Simulation summary

Calculations on La2WO6 [#121] with DFT-PBEsol yield a volume of 16.3 Å³/atom. Experiment gives La2WO6 (Pmn21) a volume of 15.04 Å³/atom (298 K, diffraction).
With DFT-PBE, we obtain for Rb2WCl6 [#225] a density of 3.528 g/cm³, a mean distance to the nearest neighbour of 2.660 Å, a lattice constant a of 10.22 Å and a mean distance from the Rb site to its 12 nearest neighbours of 3.618 Å. In the lab, it shows a = 10.02 Å (synchrotron powder X-ray diffraction).